Computed values

GaB2N2P [Cm], at p = 5 GPa | HSE06@PBE | calculated lowest direct bandgap: 2.119 eV
TiBiSc2O6 [R3] | DFT-PBE | maximum atom-resolved spin moment: 0.189 Bohr magnetons
Sc3InAl2N6 [P4mm] | DFT-PBE | average volume per atom: 10.9 Å^3/atom
TiWN2 [P-6m2], (0001) in-plane biaxial strain of +1% | DFT-PBEsol | average volume per atom: 9.8 Å^3/atom
TlBiMo2O6 [Pmm2], +3% (100) biaxial strain, out-of-plane dimension fixed | rev-vdW-DF2 | calculated E_g: 0.00 eV
Y2HfGeO7 [Cm] | DFT-HSE06 | calculated lowest direct bandgap: 6.121 eV
InGa7Se7S [P3m1], +1.5% shear strain between [1-100] and [0001] | DFT (LDA) | calculated lowest direct bandgap: 0.738 eV
Ba2SnTiO6 [P4/mmm] | PET-MAD-S 1.6 (machine-learned potential) | average volume per atom: 13.5 Å^3/atom
Heusler VFe2Al | MACE-MPA-0 (machine-learned potential) | softest optical mode frequency at q = 0 (negative if unstable): 247.8 cm-1
GdPtHgAg [F-43m] | PET-OMat-S (machine-learned potential) | shear modulus (VRH average): 5.99 GPa | VRH-averaged elastic modulus E: 17.54 GPa | c11: 82.89 GPa | c12: 80.06 GPa | c44: 13.91 GPa | Poisson's ratio ν_H in the Hill approximation: 0.464
SrCd [Pm-3m] | DFT-PBE | D(E) averaged from about 0.2 eV below to about 0.2 eV above E_F: 0.730 states/eV per atom | Fermi-surface average of v_F: 5.653 10⁵ m/s | shear modulus (VRH average): 14.41 GPa | VRH-averaged elastic modulus E: 36.09 GPa | c11: 36.43 GPa | c12: 18.19 GPa
TiCrN2 [P3m1] | r2SCAN+rVV10 | D(E) averaged from about 0.2 eV below to about 0.2 eV above E_F: 0.563 states/eV per atom | Fermi-surface average of v_F: 3.553 10⁵ m/s | spin polarisation in the vicinity of the Fermi level: 6.28 % | maximum atom-resolved spin moment: 2.671 Bohr magnetons
InAlPSb [Pmm2] | DFT-PBEsol | shear modulus (VRH average): 29.36 GPa | VRH-averaged elastic modulus E: 75.66 GPa | Poisson's ratio ν_H in the Hill approximation: 0.289 | empirical-model Hv: 4.433 GPa | aggregate compressional wave velocity V_P: 4.669 km/s
PaIr3 [Pm-3m] | DFT-PBEsol (remark: without LO-TO splitting) | highest optical phonon frequency at Γ: 173 cm-1
SnPb2Ge3 [I-4m2], +1.5% biaxial strain in the (001) plane, other dimensions held | DFT-PBE | mean NN distance: 2.775 Å | minimum first-shell distance around Pb: 2.803 Å | longest Pb–X distance (X = first-shell neighbor): 2.807 Å
rokühnite (H4FeO2Cl2), (010) in-plane biaxial strain of +0.5% | DFT-PBEsol | lattice parameter a: 7.535 Å | b: 8.351 Å | unit-cell edge length c: 3.471 Å | ρ: 2.513 g/cm³ | mean NN distance: 1.360 Å | minimum first-shell distance around Cl: 2.134 Å [experimental value: H4FeO2Cl2 (C2/m): a = 7.352, b = 8.561, c = 3.637 Å (298 K, X-ray powder diffraction, on the paper's own axes); unstrained H4FeO2Cl2 (C2/m): density 2.358 g/cm³]
thortveitite-type Mg2As2O7 [C2/m], -0.8% uniaxial strain along [100] | CHGNet 0.3.0 (machine-learned potential) | strain-induced change in total energy: 0.209 meV per atom | σ (uniaxial, tension positive): -0.690 GPa
ordered WSe0.5Te1.5 [P3m1] | DFT (LDA) | calculated E_g: 0.59 eV
Rb2MoCl6 [Fm-3m] | PET-OMat-S (machine-learned potential) | softest optical mode frequency at q = 0 (negative if unstable): 21.44 cm-1
ordered Mg0.5Zn0.5O [P4mm] | DFT (LDA) | calculated lowest direct bandgap: 2.916 eV [experimental value: Mg0.5Zn0.5O (alloy, P63mc): band gap 4.5 eV (film)]
GaAl2As3 [Imm2], (001) in-plane biaxial strain of +3% | DFT-PBEsol | lattice parameter a: 4.144 Å | b: 12.43 Å | unit-cell edge length c: 5.508 Å | ρ: 4.079 g/cm³ | mean NN distance: 2.485 Å | minimum first-shell distance around As: 2.484 Å
NdGaGe [P-6m2] | DFT-PBE (remark: not the ground state) | formation enthalpy: -0.67 eV atom⁻¹
LaAgSTe [P21/c], +1.6% (010) biaxial strain, out-of-plane dimension fixed | DFT-PBE | mean NN distance: 2.712 Å | minimum first-shell distance around La: 2.974 Å | longest La–X distance (X = first-shell neighbor): 3.031 Å
wurtzite BP | PBE0 | calculated E_g: 2.54 eV [experimental value: BP (F-43m): band gap 2.0 eV (298 K)]
alpha-Si3N4 [P31c] | DFT-PBE | average volume per atom: 10.7 Å^3/atom [experimental value: volume 10.49 Å³/atom (diffraction)]
hexagonal Li3Sb, at p = 3 GPa | DFT-PBE | calculated E_g: 0.35 eV [experimental value: Li3Sb (hexagonal, P63/mmc): band gap 1.0 eV (n-type)]
NbP [I41md] | DFT-PBE (remark: doubtful: it includes the strain energy of another functional's geometry) | formation enthalpy: -1.04 eV atom⁻¹
ordered Sn0.25Si0.75 [Fmm2], [001] axis strained uniaxially by +3% | GFN1-xTB (tight binding) | average volume per atom: 25.7 Å^3/atom
La4PdCuO8 [C2/m] | DFT-PBE | average volume per atom: 15.5 Å^3/atom
Zn3P2 [P-3m1] | PET-MAD-S 1.6 (machine-learned potential) | average volume per atom: 16.5 Å^3/atom [experimental value: Zn3P2 (P42/nmc): volume 18.59 Å³/atom (diffraction)]
TiSiO4 [F-43m], constrained to the ZrSiO4 lattice | DFT-PBE | shear modulus (VRH average): 31.46 GPa | VRH-averaged elastic modulus E: 80.54 GPa | c11: 92.14 GPa | c12: 45.50 GPa | c44: 38.44 GPa
Mn2FePd9 [P4/mmm] | r2SCAN+rVV10 | maximum atom-resolved spin moment: 4.150 Bohr magnetons